Simulation summary

tetragonal BiF4Na (space group I41/amd), cell parameters taken from AgBiF4 by HSE06 hybrid DFT => calculated E_g 6.01 eV
rhombohedral Al4InP5 (space group R3m), +1% (0001) biaxial strain by HSE06 hybrid DFT => calculated E_g 1.90 eV
trigonal AlGaIn2P4 (space group P3m1) by r2SCAN meta-GGA => calculated E_g 1.14 eV; vs lab value: Al0.25Ga0.25In0.5P (alloy, F-43m): band gap = 2.25 eV (disordered alloy, at direct-indirect crossover composition)
trigonal AgAlS2 (space group P3m1), -2.4% (11-20) biaxial strain by HSE06 hybrid DFT => calculated E_g 2.68 eV; vs lab value: AgAlS2 (I-42d): band gap = 3.19 eV (the energy of the direct band-edge exciton, at 300 K, by thermoreflectance spectroscopy, on a single crystal)
triclinic Cd2Mg2SSe2Te (space group P1) by HSE06 hybrid DFT => calculated E_g 2.41 eV
α-cristobalite SiO2 (space group P41212), +2% biaxial strain in the (110) plane, other dimensions held by DD-r²SCANH => calculated E_g 10.46 eV; vs lab value: unstrained SiO2 (phase not stated): band gap = 9.0 eV (indirect)
Ga2TeSe (space group R3m) by optB88-vdW => calculated E_g 0.23 eV; vs lab value: GaTe0.5Se0.5 (alloy, monoclinic, C2/m): band gap = 1.8 eV (nanostructure, photoluminescence)
β-cristobalite-type GeO2 (space group I-42d), +1% (001) biaxial strain by DD-RSH-CAM => calculated E_g 8.41 eV; vs lab value: unstrained GeO2 (rutile, P42/mnm): optical gap = 5.35 eV (direct-allowed transition)
Ta4AsP7 (space group P1) by HISS => calculated E_g 0.00 eV
tetragonal InZn2Zr3 (space group P4/mmm) by HSE06 hybrid DFT => calculated E_g 0.00 eV
monoclinic Br4InKTl2 (space group P2/m), -2.4% biaxial (100) strain at constant perpendicular cell length by r²SCAN+rVV10+SOC => calculated E_g 1.66 eV
orthorhombic BaO3 (space group Aea2) by DFT (PBEsol) => calculated E_g 2.40 eV
cubic Ge4PdPt3Ti4 (space group P-43m) by HSE06 hybrid DFT => calculated E_g 1.38 eV
cubic GaNiPdTi (space group F-43m) by HSE06 hybrid DFT => calculated E_g 0.00 eV
trigonal Cd2SnTe6Zn3 (space group P3m1) by r2SCAN meta-GGA => calculated E_g 0.73 eV
NaCdP (space group P63/mmc) by HSE06 hybrid DFT => calculated E_g 1.04 eV
cubic AlPtTa (space group F-43m) by HISS => calculated E_g 1.55 eV
orthorhombic BaGeLi2S2Se2 (space group Fmm2) by DSH => calculated E_g 3.65 eV
monoclinic In2O3 (space group C2/m), +3% [100] uniaxial strain, lateral dimensions fixed by HSE06 hybrid DFT => calculated E_g 1.92 eV; vs lab value: unstrained In2O3 (bixbyite, Ia-3): band gap = 2.7 eV (indirect, from optical absorption, approximate)
hexagonal AuC2Nb4Zn (space group P-6m2) by DFT (PBEsol) => calculated E_g 0.00 eV
C15 TaV2 (space group Fd-3m), -3% uniaxial strain along [110] by HISS => calculated E_g 0.00 eV; vs lab value: unstrained TaV2 (C-15, Fd-3m): band gap = 0 eV (a metal, no gap)
tetragonal C3HfNbTa (space group P4mm) by AM05 => calculated E_g 0.00 eV
YInO3 (space group Pnma), at 4.5 GPa by HSE06 hybrid DFT => calculated E_g 4.50 eV; vs lab value: YInO3 (P63cm) at ambient pressure: band gap = 3.8 eV (powder, diffuse reflectance edge)
B3 AlP, +1% (110) biaxial strain by OFR2 => calculated E_g 1.61 eV; vs lab value: unstrained AlP (F-43m): band gap = 2.52 eV (0 K, indirect)
Rb2CdI3Cl (space group Immm) by DD-r²SCANH => calculated E_g 4.12 eV
Sr4SnTe5 (space group I4/mmm) by DSH => calculated E_g 1.38 eV
CaZnSi (space group Imma) by HSE06 hybrid DFT => calculated E_g 0.00 eV
CuAlBr4 (space group I-4), on the lattice of CuAlCl4 by PBEsol0 => calculated E_g 4.99 eV; vs lab value: unstrained CuAlBr4 (P-42c): optical gap = 4.39 eV (powder, diffuse reflectance onset)
K3NaC4N4 (space group Pm) by GW (G0W0 from HSE06) => calculated E_g 9.57 eV
triclinic AgO4S (space group P-1) by WC => calculated E_g 0.00 eV
tetragonal MoNV (space group P4/nmm) by optB88-vdW => calculated E_g 0.00 eV
orthorhombic F2OSe (space group Pca21), external pressure of 2 GPa by r²SCAN0 => calculated E_g 6.29 eV